Simulation summary

PBEsol+D3(BJ) gives Hg2Zn5S7 in I-4m2 (biaxially strained by -3% in the (001) plane) a calculated E_gap of 0.91 eV.
rVV10 predicts that TiW2Se4Te2 in P3m1 has a calculated E_gap of 0.00 eV.
DFT (LDA) predicts that Au3In4 in C2/m has a calculated E_gap of 0.00 eV.
optPBE-vdW gives Cr in Im-3m (+6.75% shear strain between [001] and [110]) a calculated E_gap of 0.00 eV. Experiment gives unstrained Cr (Im-3m) a band gap of 0 eV (a metal, no gap).
DFT-HSE06 predicts that La2SiO5 in C2/c (biaxially strained by +3% in the (001) plane) has a calculated E_gap of 5.54 eV. As measured, La2SiO5 (P21/c) has an optical gap of 4.94 eV (undoped, indirect Tauc plot, diffuse reflectance).
AM05 gives Sc2InN in R-3m (+2% uniaxial strain along [0001], other dimensions held) a calculated E_gap of 0.00 eV.
rev-vdW-DF2 gives W4Se5Te3 in P3m1 (biaxially strained by -1% in the (0001) plane) a calculated E_gap of 0.24 eV.
HISS gives PtZrMoSe6 in P3m1 a calculated E_gap of 0.00 eV.
BEEF-vdW predicts that 4Hc-TaSe2 (shear strain of +2.25% between the [11-20] and [0001] directions) has a calculated E_gap of 0.00 eV. Experiment gives unstrained TaSe2 (2H, P63/mmc) a band gap of 0 eV (a metal, no gap).
GW (G0W0 from r²SCAN) gives Cs2TaSBr5 in I4mm a calculated E_gap of 4.10 eV.
DFT-r2SCAN gives Ba4CuAgAu2O8 in I4/mmm (at 5 GPa) a calculated E_gap of 0.00 eV.
SCAN+rVV10 predicts that CaZrNb2O8 in I-4m2 has a calculated E_gap of 3.69 eV.
DFT-HSE06 gives Cs2AuIrCl6 in Fm-3m a calculated E_gap of 1.44 eV.
rVV10 predicts that C10H4N2S2 in P21/c (biaxially strained by +3% in the (010) plane) has a calculated E_gap of 1.79 eV.
DFT-HSE06 gives Ni2W2Si3Ge in P4mm a calculated E_gap of 0.00 eV.
rVV10 predicts that C7H6N4Te in P-1 has a calculated E_gap of 1.48 eV.
HISS gives Sc8SnGe3N2 in Amm2 a calculated E_gap of 0.00 eV.
HSE12 predicts that C8H18N2O4 in C2/m (P = 3 GPa) has a calculated E_gap of 7.07 eV.
DFT-HSE06 predicts that NbRuIr2 in P4/mmm has a calculated E_gap of 0.00 eV.
DFT-HSE06 gives Mg2ZrTiO6 in R3 (-2.4% biaxial strain in the (11-20) plane) a calculated E_gap of 5.20 eV.
DFT-PBEsol gives BaSrZrS4 in P21/m a calculated E_gap of 2.17 eV.
DFT-HSE06 predicts that Ba4Zn2PNAs2 in Pm (biaxially strained by -1.5% in the (001) plane) has a calculated E_gap of 1.08 eV.
rev-vdW-DF2 predicts that COS in R3m (P = 1.5 GPa) has a calculated E_gap of 4.26 eV.
HSE12s predicts that In3Se4 in R-3m (uniaxial strain ε = -3.6% along [1-100]) has a calculated E_gap of 0.00 eV. When In3Se4 (phase not stated) is measured, the optical gap is 0.55 eV (approximate, self-doped n-type).
DFT-r2SCAN gives Mo3TaC2N2 in R-3m (cell parameters taken from Zr3TaC2N2) a calculated E_gap of 0.00 eV.
r²SCAN+D3(BJ) predicts that WV3S4Se2Te2 in P3m1 has a calculated E_gap of 0.00 eV.
PBEsol+DMFT gives FeGaO4 in I41md a calculated E_gap of 1.22 eV.
DFT-r2SCAN predicts that Ti4BC in Imma (at 16 GPa) has a calculated E_gap of 0.00 eV.
DFT-HSE06 gives HfTi5Sn2O in Cm a calculated E_gap of 0.00 eV.
HSE06+D3 predicts that C16H11N3 in P-1 (at 3 GPa) has a calculated E_gap of 2.29 eV.
M11 gives Mn2As2O7 in C2/m (no spin) (remark: doubtful) a calculated E_gap of 3.69 eV.
HISS predicts that Zr2CoSb in P21/m has a calculated E_gap of 0.00 eV.